Computed values

compound & symmetry & case & functional & result & experiment \\
\hline
AgAlCdTe$_3$ & C222$_1$ & - & r2SCAN+rVV10 & mean atomic volume 32 Å³/atom & - \\
TeZn & F-43m & temperature: 300 & Boltzmann equation in PET-MAD, on a structure that the potential relaxed and DFT didn't & ratio of coherences' conductivity κ$_C$ to total lattice thermal conductivity at 300 K (Boltzmann equation, machine-learned force field) 0.98 %; 4-phonon scattering normalised by total scattering for heat-transporting modes at 300 K (phonon Boltzmann equation, MLFF) 23.9 %; phonon mean-free-path at a normalised accumulated thermal conductivity of 0.5 at 300 K (Peierls–Boltzmann equation, ML interatomic potential) 763.2 nm; aa component of the lattice thermal conductivity tensor at 300 K (phonon Boltzmann equation, ML interatomic potential) 28.24 W/(m·K); BTE-calculated LTC along the b axis at 300 K using a machine-learning force field (MLFF) 28.24 W/(m·K); MLIP-based BTE lattice thermal conductivity along c at 300 K 28.24 W/(m·K) & thermal conductivity 0.18 W/(cm K) (cubic, 300 K), thermal conductivity 18 W/(m K) (300 K) \\
Sc5Bi2 & Cmcm & - & r²SCAN & hyperbolic window width ΔE 0.00 eV; metric chroma (C*) 3; color coordinate L* 67.7; CIE a* 3; b* component in CIE L*a*b* color space -2; minimum ħω_p over polarizations 0.81 eV & - \\
F$_2$N$_5$PS$_3$ & R3m & - & TASK & calculated electronic band gap 2.9 eV & - \\
Ba3AlO5 & Pnma & - & r²SCAN & G 32 GPa; Young's modulus 85 GPa & - \\
Al$_4$GaSb$_5$ & Imm2 & - & HSEsol, of the electrons alone, at long wavelengths & birefringence magnitude 0.010; real part of the refractive index 3.248 & - \\
BeHf$_3$N(130) slab & Cmcm & - & r²SCAN & surface energy 2.1 J m⁻² & - \\
perovskite HfS$_3$Sr & Pnma & - & r²SCAN & mean atomic volume 23 Å³/atom & - \\
corundum-type In$_2$O$_3$ & - & - & r²SCAN & incompressibility 176 GPa & bulk modulus 215.1 GPa (hexagonal) \\
O$_5$Te$_2$ & P2$_1$ & - & r2SCAN's bands fitted to HSE06's (with spin-orbit coupling) & electronic band gap used (HSE06 hybrid functional, spin-orbit effects included) 3.25 eV & - \\
As$_3$Cd$_4$Rb & R-3m & - & r²SCAN & incompressibility 39 GPa & - \\
As$_3$GeRh$_4$ & Pm & - & anisotropic Eliashberg theory in r2SCAN & anisotropic Migdal–Eliashberg critical temperature T$_c$ calculated with r²SCAN 2.2 K & - \\